Simulation summary

Compound	Space group	Method	Result	lab value
orthorhombic Au$_{2}$Mg	Cmcm	G₀W₀@r2SCAN	G0W0 quasiparticle lifetime of electrons 2 eV above the Fermi level 16.3 fs; G0W0 electron inelastic scattering length at 2 eV 20.3 nm; G0W0 electron inelastic scattering length at 5 eV 3.7 nm; quasihole lifetime at 2 eV from one-shot GW 14.7 fs; inelastic mean free path (IMFP) of 2 eV holes from G₀W₀ 11.6 nm	-
orthorhombic K$_{6}$Si$_{10}$O$_{23}$(120) slab	Amm2	r²SCAN	γ$_{surf}$ 1.15 J m⁻²	-
monoclinic Mn$_{2}$(PO$_{4}$)F (manganese(II) phosphate fluoride)	C2/c	r2SCAN+U	cell volume per atom 12.0 Å³/atom	volume 11.92 Å³/atom (diffraction)
tetragonal Al$_{2}$Ga$_{2}$La	I4/mmm	phonons alone in r2SCAN, at 300 K	electronic mean free path ℓ at T = 300 K from r²SCAN, with any spin–orbit coupling correction included 6.7 nm; resistivity due to phonon scattering at 300 K, calculated with the r2SCAN functional and any correction for spin-orbit interaction 20.73 μΩ·cm	-
orthorhombic Sc$_{4}$SiS$_{2}$	Cmcm	r²SCAN	cell volume per atom 19.3 Å³/atom	-
rhombohedral Pd$_{4}$Y$_{3}$	R-3	r²SCAN	G 26 GPa; elastic modulus (E) 72 GPa	-
monoclinic Sc$_{5}$SbTe$_{5}$	C2/m	r²SCAN	r2SCAN resistivity of a square wire of width 8 nm at 300 K 47.4 μΩ·cm	-
T2-MgAl2C2	P-3m1	evGW0	computed bandgap energy 2.86 eV	-
orthorhombic Ti$_{3}$HfN(011) slab	Pmn2$_{1}$	r²SCAN	γ$_{surf}$ 2.37 J m⁻²	-
monoclinic HfPrF$_{7}$	P2$_{1}$	r2SCAN0, of the electrons alone, at long wavelengths	n$_{max}$ − n$_{min}$ 0.007; index of refraction (n) 1.433	-
Ti3SnN	Cmcm	r²SCAN	width of the photon-energy range with indefinite permittivity 0.00 eV; C* 2; lightness index L* 73.9; CIELAB red–green component 1; CIELAB b* 1; minimum principal-axis plasma energy ħω_p,min 1.73 eV	-
half-Heusler PdMgSb	-	r²SCAN	G 34 GPa; elastic modulus (E) 90 GPa	-
hexagonal InAu$_{4}$Sb$_{3}$	P-6m2	r2SCAN+rVV10	cell volume per atom 23.0 Å³/atom	-
Ruddlesden-Popper ZrBa$_{2}$O$_{4}$	-	r2SCANh	magnetic moment per atom 0.00 μB per atom	-
cubic BiBa$_{3}$O	Pm-3m	the Boltzmann equation for a metal (r2SCAN, scaled by Ziman's formula, with PBEsol's spin-orbit correction)	electrical resistivity due to phonon scattering at 77 K in the Ziman approximation, using r2SCAN with any correction for spin-orbit interaction 9.42 μΩ·cm	-
tetragonal Pd$_{4}$Fe(310) slab	I4/m	r²SCAN	γ$_{surf}$ 1.72 J m⁻²	-